First-principles data

When monoclinic Ta₄NbW [C2/m] (+1.6% biaxial strain in the (010) plane) is calculated with PBEsol, the density of states within about 0.2 eV of the Fermi level is 1.160 states/eV per atom, the energy relative to the unstrained cell is 7.875 meV/atom and the mean in-plane stress, positive in tension is 4.468 GPa.
We ran SevenNet-l3i5 (machine-learned potential) on hexagonal VWRuC [P6̄m2] (remark: without LO-TO splitting) and found that its highest zone-center phonon frequency is 582 cm-1.
When rhombohedral magnesium telluride (MgTe) [R3m] (at 0.5 GPa) is calculated with LC-ωPBE, the calculated smallest direct gap is 7.917 eV. In the lab, MgTe (F-43m) at ambient pressure shows a band gap of 3.5 eV (quoted in the Experimental column of Table 1).
When ZrNi2Si2 [I4/mmm] (+2.4% biaxial strain in the (001) plane, other dimensions held) is calculated with PBEsol, the density of states within about 0.2 eV of the Fermi level is 0.571 states/eV per atom, the energy relative to the unstrained cell is 17.62 meV/atom and the mean in-plane stress, positive in tension is 8.369 GPa.
We ran SCAN on K2SnNbO6 [Fm-3m] and found that its formation energy is -2.16 eV/atom.
We ran GFN1-xTB (tight binding) on trigonal GeSiC [P3m1] (-3% uniaxial strain along [0001]) and found that its volume is 15.2 Å³/atom.
We ran PBEsol on Hf2Ti2P [P-3m1] (remark: without LO-TO splitting) and found that its highest zone-center phonon frequency is 392 cm-1.
We ran PBEsol on Ca2SnO4 [Pbam] (+3% biaxial strain in the (001) plane) and found that its lowest optical phonon at the zone centre (negative if imaginary) is 98.45 cm⁻¹.
When orthorhombic Mg₃HfZr₂Ni₆ [Immm] is calculated with rev-vdW-DF2, the calculated band gap is 0.00 eV.
We ran r2SCAN on rhombohedral CoPdNi₂ [R3m] and found that its lattice constant a is 2.578 Å, its lattice constant c is 24.72 Å, its density is 9.900 g/cm³, its mean distance to the nearest neighbour is 2.470 Å, its shortest distance from Co to its first shell of neighbours is 2.434 Å and its longest distance from Co to its first shell of neighbours is 2.578 Å.
When rhombohedral Ba₃PtAu₂Sb₃ [R32] is calculated with PBEsol, the formation energy is -0.93 eV/atom.
We ran PBEsol on ScTaP [P4/nmm] and found that its Drude plasma energy (mean over directions) is 3.977 eV, its Drude plasma energy (in the basal plane) is 4.466 eV, its Drude plasma energy (along c) is 2.748 eV, its resistivity times mean free path, ρλ (mean over directions) is 15.56 10⁻¹⁶ Ω m², its resistivity times mean free path, ρλ (in the basal plane) is 12.66 10⁻¹⁶ Ω m² and its resistivity times mean free path, ρλ (along c) is 28.63 10⁻¹⁶ Ω m².
We ran PBEsol on hexagonal Ni₂SnSb [P6̄m2] (+2.4% biaxial strain in the (0001) plane) and found that its density of states within about 0.2 eV of the Fermi level is 0.491 states/eV per atom, its mean Fermi velocity is 6.684 10⁵ m/s, its Drude plasma energy (mean over directions) is 6.238 eV, its Drude plasma energy (in the basal plane) is 6.940 eV, its Drude plasma energy (along c) is 4.516 eV and its resistivity times mean free path, ρλ (mean over directions) is 9.800 10⁻¹⁶ Ω m².
When hexagonal CsAgS [P6̄m2] is calculated with MACE-MPA-0 (machine-learned potential), the shear modulus (Hill average) is 11.85 GPa, the Young's modulus (Hill average) is 30.84 GPa, the elastic constant C11 is 57.24 GPa, the elastic constant C12 is 27.17 GPa, the elastic constant C13 is 8.55 GPa and the elastic constant C33 is 40.09 GPa.
When tetragonal gadolinium niobate (GdNbO₄) [I4₁/amd] (on the lattice of GdVO4) is calculated with PBE0, the lowest optical phonon at the zone centre (negative if imaginary) is -77.09 cm⁻¹.
When rhombohedral Zn₂TiSnO₆ [R3] (on the lattice of Zn2HfSnO6) is calculated with DD-r2SCANH+SOC, the calculated smallest direct gap is 5.062 eV.
We ran PET-MAD-S 1.6 (machine-learned potential) on AgAuSn4Bi6 [P1] and found that its bulk modulus is 37 GPa.
We ran PBEsol on orthorhombic CsYZnSe₃ [Cmcm] and found that its volume is 29.2 Å³/atom. Measurements on it find a volume of 29.82 Å³/atom (153 K, diffraction).
We ran r2SCAN on Cs6Au2IBr3 [C2] (remark: without LO-TO splitting) and found that its highest zone-center phonon frequency is 85 cm-1.
When SrGa4 [Fmmm] is calculated with PBEsol (remark: doubtful), the density of states within about 0.4 eV of the Fermi level is 0.222 states/eV per atom.
We ran SOGGA on monoclinic SnGe₅ [Cm] and found that its volume is 24.4 Å³/atom.
We ran optB88-vdW on trigonal Ta₂WSnSe₈ [P3m1] and found that its formation energy is -0.50 eV/atom.
When TaW2CN2 [Amm2] is calculated with PET-OMAD-S (machine-learned potential), the volume is 10.4 Å³/atom.
We ran LDA on ZnCdHg3STe4 [Cm] and found that its calculated band gap is 0.00 eV.